## Co4SiGe3 (R3, #146)
hybrid DFT (HSE06) results
computed E_gap: 0.00 eV

## GeGa2Te4 (R-3m, #166)
DFT (LDA) results
frequency of the lowest Γ-point optical mode (negative values denote imaginary frequencies): -38.74 1/cm

## SnHf3S8, 2D slab
DFT (r2SCAN) results
IP: 6.87 eV

## α-AlF3 (R-3c)
DFT-PBE results
average electron effective mass: 0.54 mₑ

## Hf2ScNaO6 (I-42m, #121), at 16 GPa
DFT-PBE results
lattice constant a: 5.364 angstrom
unit cell dimension c: 8.124 angstrom
mass per unit volume: 7.402 g/cc
mean nearest-neighbour (NN) spacing: 2.104 angstrom
shortest Sc–X distance (X in the first shell): 2.096 angstrom
first-shell Sc bond distance (max.): 2.096 angstrom

## TaAlC2 (P3m1, #156)
SCAN results
computed E_gap: 0.00 eV

## InS (P-6m2, #187), biaxially strained by +1.5% in the (0001) plane
PET-MAD-S 1.6+D3(BJ) (machine-learned potential) results
strain energy: 3.869 meV per atom
half-trace of the in-plane stress tensor (compression negative): 1.472 GPa

## 1T'-MoTe2, +1% [010] uniaxial strain
rev-vdW-DF2 results
mean atomic volume: 25.6 Å³ per atom
expt.: unstrained MoTe2 (P63/mmc): volume = 24.96 Å³/atom (diffraction)

## VAlC2 (P3m1, #156)
PET-OMat-S (machine-learned potential) results
E_form: 0.14 eV atom⁻¹

## Sn2K2CS (P3m1, #156), +4.5% shear, axes [1-100] and [0001]
DFT-PBE results
DOS within ~0.2 eV of EF: 0.747 states/eV per atom
strain energy: 1.846 meV per atom
shear stress component: 0.455 GPa

## TlNaO (P63mc, #186), biaxially strained by +0.5% in the (0001) plane
DFT-PBEsol results
out-of-plane strain ε⊥ for the (0001) orientation: -0.132 %

## chalcopyrite AlCuSe2
hybrid DFT (HSE06) results
computed smallest valence-to-conduction band gap at the same k-point: 1.770 eV
expt.: band gap = 2.7 eV

## zinkosite (ZnSO4)
DFT-PBE results
lattice constant a: 8.702 angstrom
b: 6.835 angstrom
unit cell dimension c: 4.845 angstrom
mass per unit volume: 3.721 g/cc
mean nearest-neighbour (NN) spacing: 1.572 angstrom
expt.: a = 8.588, b = 6.74, c = 4.77 Å (298 K, X-ray powder diffraction, on the paper's own axes), density = 3.8 g/cm³ (orthorhombic, 298 K)

## HgZn3Se4 (Cm)
DFT-PBEsol results
mean distance d_avg of the 4 nearest atoms from the Se site: 2.497 angstrom

## zinc-blende CuBr, +3% biaxial (001) strain at constant perpendicular cell length
DFT-PBEsol results
frequency of the lowest Γ-point optical mode (negative values denote imaginary frequencies): 114.0 1/cm

## Zn3HgS4 (P3m1, #156)
PW91 results
average electron effective mass: 0.12 mₑ

## SnInCu6 (P4/mmm, #123), +1% biaxial (001) strain at constant perpendicular cell length
DFT-PBE results
remark: doubtful
strain energy: 1.838 meV per atom

## Na2Zn2CSe (P4mm), +3% uniaxial strain along [110]
PET-OMat-S (machine-learned potential) results
strain energy: 3.732 meV per atom
σ_uniaxial (tensile > 0): 2.181 GPa

## MnCoPd2 (Pmmm), -0.5% uniaxial strain along [001]
AM05 results
DOS within ~0.2 eV of EF: 0.857 states/eV per atom
mean magnitude of the group velocity on the Fermi surface: 2.974 10⁵ m/s
spin polarization P close to the Fermi level: -56.95 %
highest spin moment of any atom: 3.549 μ_B
strain energy: 0.284 meV per atom
σ_uniaxial (tensile > 0): -1.335 GPa

## V2Nb2CN3 (Imm2, #44), +3% [001] uniaxial strain
r²SCAN+rVV10 results
DOS within ~0.2 eV of EF: 0.494 states/eV per atom
strain energy: 12.55 meV per atom
σ_uniaxial (tensile > 0): 13.65 GPa

## δ2-MoN, +1.5% [1-100] uniaxial strain
DFT-PBEsol results
mean atomic volume: 9.8 Å³ per atom
expt.: unstrained MoN (P63mc): volume = 10.01 Å³/atom (diffraction)

## AuAgK4P2 (Cm, #8)
DFT-PBEsol results
mass per unit volume: 3.989 g/cc
mean nearest-neighbour (NN) spacing: 2.855 angstrom
lattice constant a: 14.08 angstrom
b: 9.726 angstrom
unit cell dimension c: 9.598 angstrom
β (conventional cell): 95.98 deg

## 24R-SiC (R3m), +2.4% uniaxial strain along [1-100], other dimensions held
Tersoff (force field) results
strain energy: 8.811 meV per atom
σ_uniaxial (tensile > 0): 11.19 GPa

## SnGeS4 (P-421m, #113)
MACE-MPA-0+D3(BJ) (machine-learned potential) results
remark: without LO-TO splitting
highest optical phonon frequency at Γ: 346 1/cm